DFT results

According to BEEF-vdW, neutral interstitial H in Ba1 Bi1 Fe1 La1 O6 (space group Cm) (30-atom cell) has a D(E) averaged from about 0.4 eV below to about 0.4 eV above EF of 0.168 states/eV per atom, a spin polarisation near the Fermi level of -1.02 %, a M_tot per cell of 13 μ_B and a largest local spin magnetic moment μ_spin of 3.683 μ_B.
According to DFT-r2SCAN, Ir4 Mo1 Ni2 W5 (space group Cm) has a D(E) averaged from about 0.4 eV below to about 0.4 eV above EF of 0.714 states/eV per atom and a ΔE_mix vs. P-6m2 Mo3Ir2Ni and P-6m2 W3Ir2Ni of 0.984 meV per atom.
According to r2SCAN+rVV10, B2 C2 Fe1 Mn3 (space group Pm) has a D(E) averaged from about 0.4 eV below to about 0.4 eV above EF of 0.375 states/eV per atom, a spin polarisation near the Fermi level of 12.00 % and a largest local spin magnetic moment μ_spin of 3.021 μ_B.
According to DFT-PBEsol, WRh2Al (space group P4/mmm) has a D(E) averaged from about 0.4 eV below to about 0.4 eV above EF of 0.384 states/eV per atom, a GH of 152.6 GPa, a VRH Young's modulus of 383.7 GPa, an elastic stiffness c11 of 516.9 GPa, an elastic stiffness c12 of 111.8 GPa and an elastic stiffness c13 of 182.7 GPa.
According to r2SCAN+rVV10, a Rh-for-Co substitution (site 1 of 3) in Co3 U1 (space group C2/m) (1 in 27) has a D(E) averaged from about 0.4 eV below to about 0.4 eV above EF of 1.437 states/eV per atom.
According to mTASK, neutral Pd on the Ga site in Cu3 Ga1 Pd4 (space group I4/mmm) (32-atom cell) has a D(E) averaged from about 0.4 eV below to about 0.4 eV above EF of 0.311 states/eV per atom.
According to DFT-r2SCAN, a neutral Co vacancy defect (next to 12 Co) in Co7 Ga1 (space group Fm-3m) (32-atom cell) has a D(E) averaged from about 0.4 eV below to about 0.4 eV above EF of 0.844 states/eV per atom, a spin polarisation near the Fermi level of -69.82 % and a largest local spin magnetic moment μ_spin of 1.929 μ_B.
According to MS0, Sc4BiSe3 (space group I4/mmm) has a D(E) averaged from about 0.4 eV below to about 0.4 eV above EF of 0.556 states/eV per atom.
According to DFT (LDA), neutral Au on the Ca site (next to 4 Au, 8 Ca and 1 Sr) in Au1 Ca2 Sr1 (space group P4mm) (32-atom cell) has a D(E) averaged from about 0.4 eV below to about 0.4 eV above EF of 0.839 states/eV per atom.
According to DFT-HSE06, distrontium iridium tetroxide (space group I4/mmm) has a D(E) averaged from about 0.4 eV below to about 0.4 eV above EF of 0.190 states/eV per atom, a spin polarisation near the Fermi level of -98.00 % and a largest local spin magnetic moment μ_spin of 0.553 μ_B. In experiments on Sr2IrO4 (single-layer Ruddlesden-Popper, tetragonal, I41/acd), the ordered moment is 0.29 μB (for Ir, neutron powder diffraction).
According to MS-B86bl, a Ni-for-Co substitution in B2 cobalt aluminide (space group Pm-3m) (1 in 16) has a D(E) averaged from about 0.4 eV below to about 0.4 eV above EF of 0.511 states/eV per atom.
According to DFT-PBEsol, As2 Cd2 Pb1 Sb2 Sn1 (space group P1) has a D(E) averaged from about 0.4 eV below to about 0.4 eV above EF of 0.133 states/eV per atom and a ΔE_mix vs. Cc CdSnAsSb and Cc CdPbAsSb of 0.193 meV per atom.
At the DFT-PBEsol level, a Cd-for-Pd substitution (site 1 of 6) in Co4 Pd3 (space group P3m1) (5.56% Cd) shows a D(E) averaged from about 0.4 eV below to about 0.4 eV above EF of 1.028 states/eV per atom, a spin polarisation near the Fermi level of -65.30 %, a M_tot per cell of 47.38 μ_B and a largest local spin magnetic moment μ_spin of 1.967 μ_B.
According to DFT-PBEsol, a B-for-C substitution in dititanium carbide (space group I4_1/amd) (1 in 8) has a D(E) averaged from about 0.4 eV below to about 0.4 eV above EF of 0.564 states/eV per atom.
At the DFT-r2SCAN level, Si substituting for Fe in L12 Fe3Pt (space group Pm-3m) (1 in 24) shows a D(E) averaged from about 0.4 eV below to about 0.4 eV above EF of 0.777 states/eV per atom, a spin polarisation near the Fermi level of -68.70 % and a largest local spin magnetic moment μ_spin of 3.008 μ_B.
At the r2SCAN+SOC level, neutral In on the Pd site (site 4 of 4) in In1 Mg2 Pd9 (space group P4/mmm) (24-atom cell) shows a D(E) averaged from about 0.4 eV below to about 0.4 eV above EF of 0.644 states/eV per atom.
According to BLYP, Mn substituting for Ge in Cu2GeSe3 (space group Cm) (1 in 5) has a D(E) averaged from about 0.4 eV below to about 0.4 eV above EF of 0.280 states/eV per atom, a spin polarisation near the Fermi level of 22.31 %, a M_tot per cell of 3.531 μ_B and a largest local spin magnetic moment μ_spin of 3.884 μ_B.
At the rev-vdW-DF2 level, a neutral P vacancy defect in Mo1 Ni1 P2 Sr1 (space group I-4m2) (25-atom cell) shows a D(E) averaged from about 0.4 eV below to about 0.4 eV above EF of 0.626 states/eV per atom.
According to DFT-HSE06, Sr4Pd8BiSb3 (space group Fmm2) has a D(E) averaged from about 0.4 eV below to about 0.4 eV above EF of 0.332 states/eV per atom.
According to rVV10, Ga substituting for Sn (site 2 of 2) in TaSn2PtSe8 (space group P3m1) (12.5% Ga) has a D(E) averaged from about 0.4 eV below to about 0.4 eV above EF of 0.362 states/eV per atom.
At the r2SCAN+D3(BJ) level, Mo1 S2 Se1 Te1 Ti1 (space group Pm) shows a D(E) averaged from about 0.4 eV below to about 0.4 eV above EF of 0.506 states/eV per atom.
At the DFT-PBEsol level, a Nb-for-Ta substitution in θ-tantalum mononitride (12.5% Nb) shows a D(E) averaged from about 0.4 eV below to about 0.4 eV above EF of 0.079 states/eV per atom.
At the MS-B86bl level, a Co-for-Ir substitution in Ir3 Nb1 (space group Pm-3m) (16.7% Co) shows a D(E) averaged from about 0.4 eV below to about 0.4 eV above EF of 0.481 states/eV per atom.
At the rev-vdW-DF2 level, a Sc-for-Zr substitution in N3 Y1 Zr2 (space group P-3m1) (1 in 8) shows a D(E) averaged from about 0.4 eV below to about 0.4 eV above EF of 0.267 states/eV per atom.